Computed values

Crystal & Symmetry & Case & Functional & Remark & Result & experiment \\
\hline
orthorhombic Ga$_{4}$N$_{2}$PSb & Amm2 & - & DFT (r2SCAN) & - & electronic DOS in a window of about ±0.2 eV centered on the Fermi energy 0.140 states/eV per atom & - \\
orthorhombic Ba$_{2}$Ga$_{3}$Ge & Imm2 & lattice parameters set to Ba$_{2}$Si$_{3}$Ge values & DFT-PBEsol & - & electronic DOS in a window of about ±0.2 eV centered on the Fermi energy 0.667 states/eV per atom & - \\
monoclinic Ba$_{2}$CaNbS$_{6}$ & C2/m & - & DFT-PBEsol & - & electronic DOS in a window of about ±0.2 eV centered on the Fermi energy 0.555 states/eV per atom & - \\
rhombohedral CoNiSn$_{6}$ & R$\bar{3}$ & - & DFT (r2SCAN) & - & electronic DOS in a window of about ±0.2 eV centered on the Fermi energy 0.565 states/eV per atom & - \\
tetragonal Hf$_{2}$Ge & I4/mcm & ε = +3% along [110], all other strain components zero & vdW-DF3-opt1 & - & electronic DOS in a window of about ±0.2 eV centered on the Fermi energy 0.426 states/eV per atom; uniaxial tensile stress (negative in compression) 6.983 GPa & - \\
tetragonal FeIr$_{8}$ & I4/mmm & - & TM & - & electronic DOS in a window of about ±0.2 eV centered on the Fermi energy 0.958 states/eV per atom; near-E$_{F}$ spin polarization 10.80 %; maximum site-projected spin moment 2.521 μ_B & - \\
trigonal Fe$_{2}$N & P$\bar{3}$m1 & - & WC & - & electronic DOS in a window of about ±0.2 eV centered on the Fermi energy 1.066 states/eV per atom; average band velocity magnitude at E$_{F}$ 2.552 10⁵ m/s; near-E$_{F}$ spin polarization -49.30 %; maximum site-projected spin moment 1.611 μ_B & Fe2N (Pbcn): ordered moment 0.06 μB (for Fe, average moment per Fe) \\
BaSrNi2Zn2Ge4 & C222 & - & hybrid DFT (HSE06) & - & electronic DOS in a window of about ±0.2 eV centered on the Fermi energy 0.356 states/eV per atom & - \\
rhombohedral Mn$_{3}$Zn & R$\bar{3}$m & - & DFT (LDA) & - & electronic DOS in a window of about ±0.2 eV centered on the Fermi energy 1.191 states/eV per atom; average band velocity magnitude at E$_{F}$ 2.576 10⁵ m/s; maximum site-projected spin moment 0.000 μ_B & - \\
PtInPb & P4/nmm & on the lattice of PtAlIn & vdW-DF-cx & - & electronic DOS in a window of about ±0.2 eV centered on the Fermi energy 0.300 states/eV per atom & - \\
Eu2 H6 Mn1 & P$\bar{3}$m1, trigonal & in the Eu$_{2}$MgH$_{6}$ lattice & TM & - & electronic DOS in a window of about ±0.2 eV centered on the Fermi energy 1.297 states/eV per atom; near-E$_{F}$ spin polarization 90.73 %; maximum site-projected spin moment 6.475 μ_B & - \\
NbMoAl6 & P4/mmm & - & DFT-PBEsol & - & electronic DOS in a window of about ±0.2 eV centered on the Fermi energy 0.496 states/eV per atom; arithmetic mean of the Voigt and Reuss shear moduli 88.83 GPa; isotropic Young's modulus in the Voigt–Reuss–Hill (VRH) scheme 219.9 GPa; single-crystal elastic constant C11 212.3 GPa; single-crystal elastic constant C12 140.9 GPa; single-crystal elastic constant C13 68.71 GPa & - \\
tetragonal MnRh$_{2}$In & P4/mmm & biaxially strained by +2% in the (001) plane, cell otherwise fixed & hybrid DFT (HSE06) & - & electronic DOS in a window of about ±0.2 eV centered on the Fermi energy 0.204 states/eV per atom; near-E$_{F}$ spin polarization -17.77 %; maximum site-projected spin moment 4.365 μ_B; strain energy per atom 13.57 meV atom⁻¹; average in-plane stress (σ$_{xx}$ + σ$_{yy}$)/2 (tensile > 0) 6.674 GPa & - \\
trigonal Co$_{3}$Zn$_{2}$Ga & P$\bar{3}$m1 & - & optPBE-vdW & - & electronic DOS in a window of about ±0.2 eV centered on the Fermi energy 0.956 states/eV per atom & - \\
monoclinic AgCo$_{2}$Cu$_{2}$Al$_{5}$ & C2/m & - & TM & - & electronic DOS in a window of about ±0.2 eV centered on the Fermi energy 0.466 states/eV per atom & - \\
tetragonal NbF$_{4}$ & I4/mmm & biaxially strained by +3% in the (001) plane, cell otherwise fixed & rVV10 & - & electronic DOS in a window of about ±0.2 eV centered on the Fermi energy 0.501 states/eV per atom; strain energy per atom 19.53 meV atom⁻¹; average in-plane stress (σ$_{xx}$ + σ$_{yy}$)/2 (tensile > 0) 7.409 GPa & - \\
tetragonal MgInSnSb & P4mm & lattice parameters set to MgInSnBi values & DFT-PBEsol & doubtful & electronic DOS in a window of about ±0.2 eV centered on the Fermi energy 0.413 states/eV per atom & - \\
rhombohedral Fe$_{3}$CoS$_{6}$ & R$\bar{3}$ & - & DFT (LDA) & - & electronic DOS in a window of about ±0.2 eV centered on the Fermi energy 1.041 states/eV per atom; near-E$_{F}$ spin polarization -30.10 %; maximum site-projected spin moment 0.568 μ_B & - \\
ZrTi2MoZn2 & Cmmm & -3% uniaxial strain along [001] & DFT (r2SCAN) & - & electronic DOS in a window of about ±0.2 eV centered on the Fermi energy 0.845 states/eV per atom; strain energy per atom 4.880 meV atom⁻¹; uniaxial tensile stress (negative in compression) -3.166 GPa & - \\
rhombohedral Zr$_{5}$C$_{4}$ & R$\bar{3}$m & - & rev-vdW-DF2 & - & electronic DOS in a window of about ±0.2 eV centered on the Fermi energy 0.429 states/eV per atom & - \\
orthorhombic HfZr$_{3}$Mo$_{2}$Si$_{4}$ & Amm2 & -1% isotropic strain within the (001) plane & DFT (r2SCAN) & - & electronic DOS in a window of about ±0.2 eV centered on the Fermi energy 0.320 states/eV per atom; strain energy per atom 3.695 meV atom⁻¹; average in-plane stress (σ$_{xx}$ + σ$_{yy}$)/2 (tensile > 0) -3.537 GPa & - \\
orthorhombic BaSiBi$_{2}$ & Cmcm & - & DFT (r2SCAN) & doubtful & electronic DOS in a window of about ±0.2 eV centered on the Fermi energy 0.357 states/eV per atom & - \\
orthorhombic Ru$_{2}$CoNiSi$_{4}$ & Cmmm & biaxially strained by +1.5% in the (010) plane, cell otherwise fixed & DFT (LDA) & doubtful: the average over energy may be far from the value at the Fermi level itself, and can even change the other way & electronic DOS in a window of about ±0.2 eV centered on the Fermi energy 0.665 states/eV per atom & - \\
tetragonal Pd$_{2}$CoIn & P4/mmm & - & DFT (r2SCAN) & - & electronic DOS in a window of about ±0.2 eV centered on the Fermi energy 0.412 states/eV per atom; average band velocity magnitude at E$_{F}$ 4.634 10⁵ m/s; near-E$_{F}$ spin polarization -49.20 %; arithmetic mean of the Voigt and Reuss shear moduli 58.07 GPa; isotropic Young's modulus in the Voigt–Reuss–Hill (VRH) scheme 154.2 GPa; single-crystal elastic constant C11 199.9 GPa & - \\
TaAu5 & P4/mmm & +0.75% uniaxial strain along [100] & OFR2 & - & electronic DOS in a window of about ±0.2 eV centered on the Fermi energy 0.440 states/eV per atom; strain energy per atom 0.287 meV atom⁻¹; uniaxial tensile stress (negative in compression) 0.802 GPa & - \\
rhombohedral Ag$_{7}$Cu & R$\bar{3}$m & - & DFT-PBEsol & - & electronic DOS in a window of about ±0.2 eV centered on the Fermi energy 0.265 states/eV per atom & - \\
tetragonal Nb$_{3}$Au$_{2}$ & I4/mmm & - & SCAN & - & electronic DOS in a window of about ±0.2 eV centered on the Fermi energy 0.654 states/eV per atom & - \\
tetragonal Sc$_{4}$ZrCd$_{5}$ & P4/mmm & - & WC & - & electronic DOS in a window of about ±0.2 eV centered on the Fermi energy 1.083 states/eV per atom & - \\
trigonal Ru$_{4}$IrCo & P3m1 & [11$\bar{2}$0] axis strained uniaxially by -0.8% & vdW-DF2 & - & electronic DOS in a window of about ±0.2 eV centered on the Fermi energy 0.911 states/eV per atom; near-E$_{F}$ spin polarization -3.12 %; maximum site-projected spin moment 1.260 μ_B & - \\
monoclinic TiTaV$_{2}$C$_{4}$ & C2/m & - & DFT (r2SCAN) & - & electronic DOS in a window of about ±0.2 eV centered on the Fermi energy 0.441 states/eV per atom & - \\
AlB2-type TaB$_{2}$ & - & [0001] axis strained uniaxially by -0.5% & DFT-PBEsol & - & electronic DOS in a window of about ±0.2 eV centered on the Fermi energy 0.321 states/eV per atom; average band velocity magnitude at E$_{F}$ 8.969 10⁵ m/s; strain energy per atom 0.289 meV atom⁻¹; uniaxial tensile stress (negative in compression) -1.802 GPa & - \\
D019 WIr$_{3}$ & - & [11$\bar{2}$0], [1$\bar{1}$00] shear strain component = +6.75% & DFT (r2SCAN) & - & electronic DOS in a window of about ±0.2 eV centered on the Fermi energy 0.545 states/eV per atom; strain energy per atom 47.04 meV atom⁻¹; shearing stress 15.11 GPa & - \\